DFT results

| crystal | symmetry | system | functional | remark | result | measured |
|---|---|---|---|---|---|---|
| orthorhombic Ga2Al2P3As | Amm2 | +3.6% shear strain between [001] and [010] | PBEsol | doubtful: the result may have an error that comes from the set-up or the analysis | CBM effective mass 0.30 m_e | - |
| Sn2Si3C4Ge | R3m | -0.5% biaxial strain in the (0001) plane | PBEsol | - | lattice strain perpendicular to the (0001) planes 0.189 % | - |
| tetragonal TaSbV2O10 | P4 | +1.6% biaxial strain in the (001) plane | PET-OMat-S+D3(BJ) (machine-learned potential) | - | strain energy 2.605 meV/atom; mean biaxial stress (tension positive) 2.173 GPa | - |
| monoclinic Lu2GaAlO6 | Cm | - | SevenNet-l3i5 (machine-learned potential) | - | enthalpy of formation -2.9 eV/atom | - |
| In4N3Sb | P3m1 | - | PBE | doubtful: the cell is unstable against strain in DFT | elastic constant C11 119.3 GPa; elastic constant C12 54.30 GPa; elastic constant C13 13.80 GPa; elastic constant C33 32.02 GPa; elastic constant C44 -18.51 GPa | - |
| trigonal HgSiNP | P3m1 | +0.75% uniaxial strain along [11-20] | PBE | - | mean lateral strain ε_lat -0.174 % | - |
| hexagonal ZrSiC2 | P6_3mc | at 6 GPa | PET-OMAD-S (machine-learned potential) | - | V/N 13 Å3/atom | - |
| beta-Sn | - | - | PBEsol | - | a-axis length 5.825 Å; unit-cell parameter c 3.167 Å; ρ 7.336 g/cm3; mean nearest-neighbour distance 3.018 Å; shortest Sn nearest-neighbor distance 3.018 Å | a = 5.832, c = 3.181 Å (body-centred tetragonal, 298 K), density = 7.3 g/cm³ (white tin, 293 K) |
| trigonal LaScAl2O6 | P-3m1 | - | MACE-MPA-0+D3(BJ) (machine-learned potential) | - | V/N 12 Å3/atom | - |
| WSiC2 | P3m1 | - | PET-MAD-S 1.6 (machine-learned potential) | - | enthalpy of formation 0.2 eV/atom | - |
| orthorhombic LiLaGeP2 | Pmmm | on the lattice of LiLaSnP2 | r2SCAN | - | electronic DOS in a window of about ±0.2 eV centered on the Fermi energy 0.296 states/eV per atom | - |
| cubic KCaF3 | - | - | LDA | without LO-TO splitting | highest-frequency Γ mode without LO–TO splitting 478 cm⁻¹ | - |
| MgCoO2 | P3m1 | - | PET-OMat-S (machine-learned potential) | not the ground state | B_0 120 GPa | - |
| tetragonal GeSnO4 | P-42_1m | - | PBEsol | - | lowest ω_opt(Γ) (< 0 if imaginary) 118.8 cm⁻¹ | - |
| WRe2S3Se3 | - | sheet | PBEsol | doubtful | E_vac − E_CBM 4.2 eV | - |
| orthorhombic PtSn4 | Ccce | +0.75% biaxial strain in the (001) plane | MACE-MPA-0 (machine-learned potential) | - | V/N 25 Å3/atom | unstrained PtSn4 (Ccce): volume = 23.39 Å³/atom (diffraction) |